rhombohedral ordered InP0.875As0.125 (R3, rhombohedral) by PET-OMat-S (machine-learned potential) -> volume 24.5 Å³ per atom
quartz (silicon(IV) oxide) (P3221, trigonal), [0001] axis strained uniaxially by +2% by PBE -> volume 13.6 Å³ per atom; vs lab value: unstrained SiO2 (P3221): volume 13.03 Å³/atom (diffraction)
orthorhombic Cs2Mn2Sb2O7 (Imm2, orthorhombic) by PBE+U -> volume 23.1 Å³ per atom
monoclinic Zr3CN2 (C2/m, monoclinic), C2/m ordering, 44% unlike pairs by PBE -> volume 12.5 Å³ per atom
tetragonal SrAl2ZrO6 (I-42m, tetragonal) by r²SCAN -> volume 10.1 Å³ per atom
monoclinic Nb2CrSe4 (C2/m, monoclinic), [100] axis strained uniaxially by -1% by SevenNet-0 (machine-learned potential) -> volume 19.5 Å³ per atom; vs lab value: unstrained Nb2CrSe4 (C2/m): volume 19.17 Å³/atom (diffraction)
SiGe (P3m1), +1.5% biaxial strain in the (0001) plane by Tersoff (force field) -> volume 21.8 Å³ per atom
tetragonal Mo2CoNi2 (I4mm, tetragonal) by PBEsol -> volume 12.3 Å³ per atom